DFT (PBEsol) gives GaN (space group #136) a volume of 11.9 Å³/atom. Experiment gives GaN (P63mc) a volume of 11.52 Å³/atom (diffraction).

DFT (LDA) gives SrNiPtZn2 (space group #63) a volume of 17.3 Å³/atom.

optB88-vdW gives Ga4AlN5 (space group #119) a volume of 11.6 Å³/atom.

DFT (PBEsol) gives Cu3Sc2AlO6 (space group #12) a volume of 11.7 Å³/atom.

hybrid DFT (HSE06) gives chalcopyrite CdGeP2 (-0.5% (001) biaxial strain) a volume of 22.4 Å³/atom. When unstrained CdGeP2 (I-42d) is measured, the volume is 22.15 Å³/atom (diffraction).

r²SCAN+D3(BJ) predicts that Y2HfN (space group #71) has a volume of 21.8 Å³/atom.

DFT (PBEsol) gives SrAl2Si2O8 (space group #147) a volume of 13.7 Å³/atom.

hybrid DFT (HSE06) predicts that KZrO3 (space group C2/m) has a volume of 14.5 Å³/atom.

DFT (LDA) gives gamma′-TiCo3 (-3.6% (111) biaxial strain) a volume of 10.1 Å³/atom. In the lab, unstrained TiCo3 (Pm-3m) shows a volume of 11.80 Å³/atom (diffraction).

MACE-MPA-0 (machine-learned potential) gives NbAs (space group #187) a volume of 17.6 Å³/atom. As measured, NbAs (I41md) has a volume of 17.39 Å³/atom (diffraction).

DFT (PBEsol) gives Ta2VSi2Ge (space group #65) a volume of 14.9 Å³/atom.

PBEsol+D3(BJ) gives Zn5SSe4 (space group R3m) a volume of 21.1 Å³/atom.

DFT (PBEsol) gives Cd2CuInSe4 (space group #8) a volume of 26.0 Å³/atom.

DFT (PBEsol) gives YNi4Ge (space group #65) a volume of 13.5 Å³/atom.

MACE-MPA-0 (machine-learned potential) predicts that MgTiIrAl (space group #216) has a volume of 15.3 Å³/atom.

hybrid DFT (HSE06) predicts that LaNi5Al2 (space group #139) has a volume of 13.6 Å³/atom.